Computed values

AlH3 (space group R-3c); optB88-vdW; lattice constant a: 4.461 Å; lattice constant c: 11.818 Å [measured: a = 4.449, c = 11.804 Å (powder)]
dhcp La (space group P6_3/mmc, hexagonal); PBE+D3; lattice constant a: 3.670 Å; lattice constant c: 11.761 Å [measured: a = 3.754 Å (hcp (A3), 293 K)]
lanthanum orthoferrite (LaFeO3); r²SCAN; lattice constant a: 5.581 Å; lattice constant b: 7.861 Å; lattice constant c: 5.553 Å [measured: a = 5.56, b = 7.845, c = 5.544 Å (powder, X-ray diffraction, on the paper's own axes)]
P-phase NaNbO3 (space group Pbcm, orthorhombic); PBE0; lattice constant a: 5.502 Å; lattice constant b: 5.581 Å; lattice constant c: 15.425 Å [measured: a = 5.506, b = 5.566, c = 15.52 Å (diffraction, on the paper's own axes)]
In6S7 (space group P21/m); HSE06; lattice constant a: 9.159 Å; lattice constant b: 3.907 Å; lattice constant c: 17.465 Å; cell angle β: 102.25 degrees [measured: a = 9.088 Å (on the paper's own axes)]
NaYTe4O10 (space group P4_2/nbc, tetragonal); HSE06+D3; lattice constant a: 8.849 Å; lattice constant c: 13.269 Å [measured: a = 8.934, c = 13.485 Å (298 K, diffraction)]
CsCl-type LuPd; r2SCANh; lattice constant a: 3.419 Å [measured: a = 3.415 Å (diffraction)]
scheelite-type BaWO4 (space group I4_1/a, tetragonal); HSE06+D3; lattice constant a: 5.599 Å; lattice constant c: 12.533 Å [measured: a = 5.614, c = 12.715 Å (tetragonal)]
InTe (space group Fm-3m); vdW-DF3-opt2; lattice constant a: 6.227 Å [measured: a = 6.177 Å (298 K)]
CuH (space group P6_3mc, hexagonal); HSE06; lattice constant a: 2.866 Å; lattice constant c: 4.565 Å [measured: a = 2.9, c = 4.62 Å (wurtzite (B4))]
In2Te3 (space group Imm2, orthorhombic); PBEsol; lattice constant a: 4.362 Å; lattice constant b: 13.046 Å; lattice constant c: 6.158 Å
β-GeS2 (space group P21/c); OFR2; lattice constant a: 6.748 Å; lattice constant b: 16.217 Å; lattice constant c: 11.927 Å; cell angle β: 90.72 degrees [measured: a = 6.695, b = 16.037, c = 11.423 Å (monoclinic layered, single crystal, 300 K, single-crystal X-ray diffraction, on the paper's own axes)]
KI (space group Fm-3m, cubic); r2SCAN0; lattice constant a: 7.090 Å [measured: a = 7.05 Å (298 K)]
A15 V3Ga; MS2; lattice constant a: 4.772 Å [measured: a = 4.82 Å (powder)]
AuTeI (space group P2_1/c, monoclinic); r2SCAN+D4; lattice constant a: 7.402 Å; lattice constant b: 7.729 Å; lattice constant c: 7.308 Å; cell angle β: 105.78 degrees [measured: a = 7.313, b = 7.624, c = 7.255 Å (crystal structure determination, on the paper's own axes)]
TiAl3-type VPt3; PBE; lattice constant a: 3.887 Å; lattice constant c: 7.922 Å [measured: a = 3.86 Å (TiAl3 type (DO22))]
K3Cr2P3S12 (space group P2_1/c, monoclinic); BLYP (remark: it relaxed far from the starting structure); lattice constant a: 10.333 Å; lattice constant b: 13.253 Å; lattice constant c: 20.045 Å; cell angle β: 113.08 degrees
L10 FePt (space group P4/mmm); HSE06; lattice constant a: 2.758 Å; lattice constant c: 3.749 Å [measured: a = 2.724, c = 3.72 Å (diffraction)]
D022 VAl3 (space group I4/mmm, tetragonal); vdW-DF3-opt2; lattice constant a: 3.750 Å; lattice constant c: 8.278 Å [measured: a = 3.78, c = 8.321 Å (diffraction)]
La10OSe14 (space group I4_1/acd, tetragonal); RPBE; lattice constant a: 16.172 Å; lattice constant c: 21.424 Å [measured: a = 15.888, c = 21.014 Å (153 K, diffraction)]
ceria (CeO2); LAK; lattice constant a: 5.495 Å [measured: a = 5.41 Å (fluorite, X-ray diffraction)]
C15 YFe2 (space group Fd-3m, cubic); r2SCAN0; lattice constant a: 7.558 Å [measured: a = 7.356 Å (MgCu2 type)]
Pt2B (space group P6_3/mmc, hexagonal); HSE06+D3; lattice constant a: 2.869 Å; lattice constant c: 10.245 Å
IrSb3 (space group Im-3, cubic); PBE+D3; lattice constant a: 9.293 Å [measured: a = 9.253 Å (skutterudite, 298 K)]